{"compound": "tetragonal K2TlPaF8", "space_group": "I-4m2, tetragonal", "method": "HSE06 hybrid DFT", "calculated energy gap [eV]": 4.5}
{"compound": "tetragonal SrCaMo2O8", "space_group": "I-4m2, tetragonal", "method": "HSE06 hybrid DFT", "calculated energy gap [eV]": 5.4}
{"compound": "tetragonal K2CdFeF6", "space_group": "I4/mmm, tetragonal", "method": "HSE06 hybrid DFT", "calculated energy gap [eV]": 2.5}
{"compound": "tetragonal CeCm4O10", "space_group": "I4/mmm, tetragonal", "method": "HSE06 hybrid DFT", "calculated energy gap [eV]": 0.0}
{"compound": "monoclinic HfZr2Ni2Rh2As4", "space_group": "Pm, monoclinic", "method": "r2SCAN meta-GGA", "calculated energy gap [eV]": 0.0}
{"compound": "orthorhombic Ca3AgP", "space_group": "Pnma, orthorhombic", "method": "HSE06 hybrid DFT", "calculated energy gap [eV]": 0.0}
{"compound": "orthorhombic CsYCdSe3", "space_group": "Cmcm, orthorhombic", "method": "HSE06 hybrid DFT", "calculated energy gap [eV]": 3.1, "experimental value": "optical gap 2.54 eV (for light along the 11.1 Å axis, at an unstated temperature, by optical absorption, on a single crystal)"}
{"compound": "monoclinic RbLi2Ga2(BO3)3", "space_group": "P2/c, monoclinic", "method": "HSE06 hybrid DFT", "calculated energy gap [eV]": 5.8}
{"compound": "InP", "space_group": "P42/mnm", "method": "HSE06 hybrid DFT", "calculated energy gap [eV]": 1.6, "experimental value": "InP (zincblende, F-43m): band gap 1.29 eV (300 K)"}
{"compound": "Na2LaYO4", "space_group": "P2/m", "method": "HSE06 hybrid DFT", "calculated energy gap [eV]": 5.3}
{"compound": "triclinic Ba5Ti2N6", "space_group": "P-1, triclinic", "method": "HSE06 hybrid DFT", "calculated energy gap [eV]": 2.4}
{"compound": "rhombohedral NaBa3PaO6", "space_group": "R-3c, rhombohedral", "method": "HSE06 hybrid DFT", "calculated energy gap [eV]": 5.5}